Computed values

SrHI3O9 (P21/c); r2SCAN; cell parameter a 7.077 Å; cell length b 16.090 Å; lattice parameter c 7.376 Å; unit-cell angle β 93.10 deg
Na2Te (Fm-3m); r2SCAN; cell parameter a 7.268 Å; vs expt.: a = 7.329 Å (antifluorite)
L21 MnCo2Ge; rVV10; cell parameter a 5.760 Å; vs expt.: a = 5.76 Å (polycrystal, 295 K, X-ray diffraction)
SnMgSrSe4 (Fdd2); vdW-DF3-opt2; cell parameter a 21.741 Å; cell length b 21.918 Å; lattice parameter c 13.435 Å; vs expt.: a = 21.76, b = 21.858, c = 13.406 Å (293 K, diffraction, on the paper's own axes)
Ni13Nd3B2 (P6/mmm); rVV10; cell parameter a 5.066 Å; lattice parameter c 10.995 Å; vs expt.: a = 5.023 Å (298 K)
anatase TiO2 (I41/amd); HSE06+D3; cell parameter a 3.746 Å; lattice parameter c 9.470 Å; vs expt.: a = 3.785, c = 9.514 Å (diffraction)
Ba3ThSe7 (Imm2); AM05; cell parameter a 5.790 Å; cell length b 12.430 Å; lattice parameter c 9.478 Å
orthorhombic cesium lead tribromide; r2SCAN; cell parameter a 8.454 Å; cell length b 11.804 Å; lattice parameter c 8.128 Å; vs expt.: a = 5.874 Å (perovskite, on the paper's own axes)
uvarovite garnet Cr2Ca3Si3O12; vdW-DF-cx; cell parameter a 11.992 Å; vs expt.: a = 11.97 Å (uvarovite)
Rh3Th7 (P6_3mc); rev-vdW-DF2; cell parameter a 9.980 Å; lattice parameter c 6.252 Å; vs expt.: a = 10.031, c = 6.287 Å (D102)
β-disodium disulfide; r2SCAN; cell parameter a 4.445 Å; lattice parameter c 10.195 Å; vs expt.: a = 4.494, c = 10.228 Å (β, Li2O2 type, X-ray diffraction)
Mo4Y2O15 (P2_1/c); r²SCANh; cell parameter a 6.808 Å; cell length b 9.582 Å; lattice parameter c 10.571 Å; unit-cell angle β 105.28 deg; vs expt.: a = 6.811, b = 9.583, c = 10.512 Å (monoclinic, single crystal, 293 K, single-crystal X-ray diffraction, on the paper's own axes)
SrB4O7 (strontium tetraborate) (Pmn2_1); LAK; cell parameter a 10.761 Å; cell length b 4.451 Å; lattice parameter c 4.260 Å; vs expt.: a = 10.711, b = 4.427, c = 4.235 Å (diffraction, on the paper's own axes)
In4P6S18 (P2_1/c); r²SCAN+D3; cell parameter a 6.845 Å; cell length b 10.528 Å; lattice parameter c 18.235 Å; unit-cell angle β 107.37 deg
hexagonal close-packed thallium metal; r²SCANh; cell parameter a 3.547 Å; lattice parameter c 5.473 Å; vs expt.: a = 3.46, c = 5.53 Å (hexagonal)
AuHf2 (I4/mmm); rev-vdW-DF2; cell parameter a 3.227 Å; lattice parameter c 11.594 Å; vs expt.: a = 3.231, c = 11.606 Å (X-ray powder diffraction)
Gd4GaSbS9 (Aea2); PBEsol; cell parameter a 13.435 Å; cell length b 13.705 Å; lattice parameter c 14.010 Å; vs expt.: a = 13.573, b = 13.896, c = 14.098 Å (293 K, diffraction, on the paper's own axes)
L21 SnTiPd2; BLYP; cell parameter a 6.581 Å; vs expt.: a = 6.335 Å (cubic MnCu2Al-type full Heusler, 300 K, powder XRD)
half-Heusler TiNiSn (F-43m); PBE0; cell parameter a 5.881 Å; vs expt.: a = 5.941 Å (quoted from Jeitschko)
rock-salt quicklime; BEEF-vdW; cell parameter a 4.853 Å; vs expt.: a = 4.811 Å
AuSrSi3 (I4mm); HSE06; cell parameter a 4.403 Å; lattice parameter c 9.998 Å; vs expt.: a = 4.409, c = 9.947 Å
double perovskite cesium sodium iron chloride; PBE; cell parameter a 10.523 Å; vs expt.: a = 10.34 Å (295 K, powder X-ray diffraction)
BiBa6B3S12 (P2_1/c); optB86b-vdW; cell parameter a 12.857 Å; cell length b 21.061 Å; lattice parameter c 8.318 Å; unit-cell angle β 101.44 deg
RbSb (P2_12_12_1); vdW-DF3-opt2; cell parameter a 7.201 Å; cell length b 7.264 Å; lattice parameter c 12.757 Å; vs expt.: a = 7.315, b = 7.197, c = 12.815 Å (on the paper's own axes)
Pb3BiP3O12 (Cc); PBEsol; cell parameter a 10.403 Å; cell length b 14.686 Å; lattice parameter c 8.998 Å; unit-cell angle β 125.25 deg
wurtzite-stannite copper cadmium germanium sulfide (Pmn2_1); BEEF-vdW; cell parameter a 7.829 Å; cell length b 6.666 Å; lattice parameter c 6.402 Å; vs expt.: a = 7.702, b = 6.549, c = 6.293 Å (orthorhombic wurtzite-like, diffraction, on the paper's own axes)
HgBa2S5 (Pnma); PBE; cell parameter a 12.242 Å; cell length b 8.802 Å; lattice parameter c 8.502 Å; vs expt.: a = 12.19, b = 8.677, c = 8.371 Å (293 K, diffraction, on the paper's own axes)
Hg3Se2Br2 (C2/m); rVV10; cell parameter a 17.756 Å; cell length b 9.429 Å; lattice parameter c 10.101 Å; unit-cell angle β 90.61 deg; vs expt.: a = 17.529, b = 9.408, c = 9.775 Å (on the paper's own axes)
Zn2PN3 (Cmc2_1); RPBE; cell parameter a 9.494 Å; cell length b 5.552 Å; lattice parameter c 5.022 Å; vs expt.: a = 9.418, b = 5.44, c = 4.948 Å (powder X-ray diffraction, on the paper's own axes)
Rb3Ti3O(PO4)3(P2O7) (Pca21); MS2; cell parameter a 18.355 Å; cell length b 6.314 Å; lattice parameter c 14.838 Å; vs expt.: a = 18.297, b = 6.304, c = 14.794 Å (orthorhombic, single crystal, 296.15 K, single-crystal XRD, on the paper's own axes)
euclase (BeAlSiO5H); optB86b-vdW; cell parameter a 4.655 Å; cell length b 14.379 Å; lattice parameter c 4.805 Å; unit-cell angle β 100.21 deg; vs expt.: c = 4.633 Å (euclase, monoclinic, single crystal, 300 K, P21/a setting, single-crystal XRD, on the paper's own axes)
MnP-type PdGe (Pnma); PBE0; cell parameter a 5.759 Å; cell length b 3.563 Å; lattice parameter c 6.228 Å; vs expt.: a = 5.8, b = 3.5 Å (powder, X-ray diffraction, on the paper's own axes)